Simulation summary

double perovskite strontium yttrium tantalate
functional: HSE
ΔH_f: -3.3 eV per atom

Ca2Ta2O7 (C2)
functional: r²SCAN+rVV10
unit cell dimension a: 12.683 angstrom
unit cell dimension b: 7.356 angstrom
lattice parameter c: 42.363 angstrom
lattice angle β: 95.69 deg

h-terbium indate
functional: B3LYP
remark: 4f levels left out
theoretical lowest direct bandgap: 4.01 eV

perovskite YTiO3 (Pnma)
functional: SCAN
incompressibility: 195 GPa
experimental value: bulk modulus 163 GPa (GdFeO3-type perovskite, isothermal, from high-pressure compression)

dicesium carbonate (Cs₂CO₃) (No. 14)
functional: r²SCAN+rVV10
remark: it relaxed far from the starting structure
ΔH_f: -1.9 eV per atom
experimental value: formation enthalpy -1139.7 kJ/mol (298 K)

kyawthuite (BiSbO4) (C2/c)
functional: HSEsol
unit cell dimension a: 11.939 angstrom
unit cell dimension b: 4.870 angstrom
lattice parameter c: 5.449 angstrom
lattice angle β: 105.01 deg
experimental value: b = 4.878 Å (single crystal, single-crystal XRD, on the paper's own axes)

cubic trihafnium tetranitride (No. 220)
functional: B3LYP
theoretical E_g: 2.5 eV
experimental value: band gap 2.05 eV (soft X-ray absorption and emission spectroscopy)

wolframite-type manganese(II) molybdate (No. 13)
functional: r²SCAN+rVV10
ΔH_f: -2.2 eV per atom
experimental value: MnMoO4 (C2/m): formation enthalpy -290.7 kcal/mol (298 K)

CuSe3Br (Pmna)
functional: revPBE, Reuss's bound, as under hydrostatic pressure
remark: it relaxed far from the starting structure
incompressibility: 10 GPa

B2 YRh (Pm-3m)
functional: r²SCAN+rVV10
magnetic moment per atom: 0.0 μB/atom

1T-vanadium(IV) selenide
functional: PBE+D3
remark: without LO-TO splitting
highest-frequency Γ mode without LO–TO splitting: 355 1/cm

Ta₂Rb₃AsS₁₁ (No. 9), r2SCAN+rVV10 optimized structure
functional: PBEsol-1/2
theoretical E_g: 2.0 eV
experimental value: optical gap 2.21 eV (powder, electronic absorption spectroscopy)

rock-salt CaSe (Fm-3m)
functional: optB88-vdW
remark: without LO-TO splitting
highest-frequency Γ mode without LO–TO splitting: 180 1/cm
experimental value: highest zone-centre phonon 168 cm⁻¹ (single crystal, infrared reflection)

wolframite nickel tungsten oxide, structure from r2SCAN with a Hubbard U correction
functional: PBE0
theoretical lowest direct bandgap: 4.88 eV
experimental value: NiWO4 (P2/c): smallest direct gap 3.0 eV (nanostructure, UV-Vis-NIR absorbance)

spinel zinc gallium oxide
functional: r²SCAN+D4
orientation-averaged shear modulus G: 87.8 GPa
polycrystalline Young's modulus E: 230 GPa
isotropic Poisson's ratio: 0.310
C11: 276 GPa
C12: 165 GPa
C13: 165 GPa
experimental value: Young's modulus 227 GPa (polycrystal)

Pb₂RbCl₅ (No. 14)
functional: r²SCANh
unit cell dimension a: 9.007 angstrom
unit cell dimension b: 8.068 angstrom
lattice parameter c: 12.609 angstrom
lattice angle β: 90.16 deg